Computed values

Y2NiRu [Amm2] by DFT-r2SCAN => resistivity times mean free path along worst axis 36.6 ×10⁻¹⁶ Ω m²
Ca3Pd2Sn4 [C2/m] by DFT-r2SCAN => colour CIELAB (L*) 74, colour CIELAB (a*) 1, colour CIELAB (b*) -4, colour CIELAB (C*) 4
CaCuGe2O6 [C2/c] by DFT-r2SCAN => formation energy -1.9 eV per atom
CsPuP2S7 [P21/c] by r2SCAN+rVV10 => electron mass (along c) 42 m_e
SrPd2In2 [I4/mmm] by DFT-r2SCAN => unscreened plasma energy of free electrons 4.97 eV, least unscreened plasma energy over polarisations 1.96 eV, lowest plasmon 10.56 eV, plasmonic quality −ε1/ε2 at 633 nm 1.7, sunlight absorbed by an opaque piece 28 %, daylight through a 10 nm film 49 %
Na4CoO3 [Cc] by r2SCAN+U => bulk over shear modulus 2.34, longitudinal sound speed 5.33 km/s, transverse sound speed 2.78 km/s, mean sound speed 3.11 km/s, Debye temperature 380 K, minimum lattice thermal conductivity 1.0 W/(m K)
yttrium(II) oxide [P-3m1] by r2SCAN+rVV10 => electron mass (in the ab plane) 0.89 m_e, electron mass (along c) 0.46 m_e
KAsClF3 [P-1] by DFT-HSE06 => calculated band gap 5.8 eV
AsSe2 [C2/m] by r2SCAN+rVV10 shifted to the HSE06 gap => refractive index at 589 nm (along c) 3.45, refractive index at 589 nm (perpendicular to the bc plane) 4.97, refractive index at 589 nm (along b) 5.35
Ca4NiCo3Si8O24 [P1] by DFT-HSE06 => sizes of the largest moments within atomic spheres (Co) 2.64 μB, sizes of the largest moments within atomic spheres (Ni) 1.74 μB
L21 Cu2TiAl by DFT-r2SCAN => volume 13 Å³ per atom; vs measured: volume 13.66 Å³/atom (diffraction)
Ba3AsOCl [P2_1/m] by r2SCAN+rVV10 => energy above hull 62 meV/atom, cohesive energy 4.56 eV/atom, density 4.71 g/cm³